[r2SCAN meta-GGA] ScMnGa (P4₁22, #91): energy of formation = -0.46 eV per atom
[r2SCAN+rVV10] Pb₇Br₃Cl₁₁ (Pm, #6): energy of formation = -1.35 eV per atom
[r2SCAN meta-GGA] Ba₃Ho₄O₉ (P6̄, #174): energy of formation = -3.40 eV per atom
[r2SCAN+D3] NOCl₂ (P1̄, #2): energy of formation = -0.10 eV per atom
[DFT (PBE)] orthorhombic CaMnO₃: energy of formation = -2.29 eV per atom [measured: formation enthalpy = -1238 kJ/mol (powder)]
[r2SCAN meta-GGA] LaEuO₂I₂ (P4mm, #99): energy of formation = -2.77 eV per atom
[r2SCAN meta-GGA] CsRbMgBr₂Cl₂ (Pnma, #62): energy of formation = -2.08 eV per atom
[r2SCAN meta-GGA] TcF₄ (Cmce, #64): energy of formation = -2.32 eV per atom
[r2SCAN meta-GGA] LiRh₂Ge (Fm3̄m, #225): energy of formation = -0.67 eV per atom
[r2SCAN+U+rVV10] FeNbCl₆ (C2, #5): energy of formation = -1.37 eV per atom
[rev-vdW-DF2] ThBC (Cmcm, #63): energy of formation = -0.50 eV per atom
[r2SCAN meta-GGA] CuFe₂AuTe₄ (I4̄2m, #121): energy of formation = -0.12 eV per atom
[r2SCAN meta-GGA] Li3Cu3V2O8 (P1): energy of formation = -1.95 eV per atom
[DFT (PBE)] C49 TiSi₂: energy of formation = -0.56 eV per atom [measured: TiSi2 (Fddd): formation enthalpy = -170.9 kJ/mol (powder, high-temperature calorimetry)]
[r2SCAN+U] KTiCl₃ (C2/m, #12): energy of formation = -2.03 eV per atom
[r2SCAN+U] K₂CoSnO₄ (I4̄, #82): energy of formation = -1.67 eV per atom